Task: estimate the AMSET without the carriers' screening of phonons (r²SCAN's bands fitted to HSE06's, with spin-orbit coupling) result for calcium copper sulfide (CaCu2S2) (P-3m1).
Answer: share of polar phonons in the pure crystal's scattering of electrons at 600 K 97 %, ratio of the best axis's peak power factor with electrons at 600 K by AMSET to the worst axis's at that doping 1.3, peak power factor with electrons at 600 K by AMSET along the best axis 5.4 μW/(cm K²), conductivity with 10¹⁹ electrons per cm³ at 600 K by AMSET 92 S/cm and mobility with 10¹⁹ electrons per cm³ at 600 K by AMSET 57 cm²/(V s)

Q: What does DFT-r2SCAN give for GeS2 (I-42d)?
A: The static dielectric constant is 8.0.

Task: estimate the r²SCAN, at 300 K with vibrations result for Rb2Li2GeO4 (P-1).
Answer: volume at 300 K with vibrations by r2SCAN 15.38 Å³ per atom

Task: estimate the DFT-HSE06 result for silver copper aluminum sulfide (AgCuAl2S4) (I-42m).
Answer: calculated band gap 2.60 eV

Q: What does DFT-r2SCAN give for thulium iridium phosphide (TmIr2P2) (P4/nmm)?
A: The phonon-limited resistivity at 300 K along the best direction in r2SCAN is 36.05 μΩ cm.

In the lab, PbSiO3 (P2/c) shows a density of 6.49 g/cm³ (crystalline).
Q: What does r²SCAN0 give for PbSiO3 (P2/c)?
A: The calculated least direct gap is 5.20 eV, the density is 6.35 g/cm³ and the energy above competing phases is -20 meV/atom.

In experiments on BeTe (F-43m), the electronic permittivity is 6.9.
Q: What does DFT-r2SCAN give for zinc-blende BeTe?
A: The electronic permittivity by r2SCAN is 6.89.

Q: What does DFT-HSE06 give for chalcopyrite CdSiAs2 (I-42d)?
A: The lattice thermal conductivity along a at 300 K by the Boltzmann equation in HSE06 is 8.71 W/(m K), the lattice thermal conductivity along b at 300 K by the Boltzmann equation in HSE06 is 8.71 W/(m K), the lattice thermal conductivity along c at 300 K by the Boltzmann equation in HSE06 is 7.93 W/(m K), the free path beyond which half of the heat is carried at 300 K by the Boltzmann equation in HSE06 is 270.7 nm, the mean lattice thermal conductivity with one isotope of each element at 300 K by the Boltzmann equation in HSE06 is 8.57 W/(m K) and the share of the heat-carrying phonons' scattering that is by four-phonon collisions in HSE06 at 300 K is 13.1 %.

Q: What does DFT-HSE06 give for SnGe2O6 (C2/c)?
A: The birefringence at 193 nm on HSE06's bands is 0.101 and the refractive index at 193 nm on HSE06's bands is 1.95.

Q: What does r²SCAN+rVV10 give for Hg2CdTeSe2 (I-4m2)?
A: The bulk modulus is 48 GPa.

Q: What does DFT-r2SCAN give for the (11-2) facet of barium vanadium oxide (BaV3O8) (P2_1/m) (remark: perhaps lowered by a distortion)?
A: The surface energy is 0.64 J/m².

Task: estimate the HSE06+D3 result for magnesium cadmium sulfide (MgCd4S5) (I-4).
Answer: formation energy -0.91 eV per atom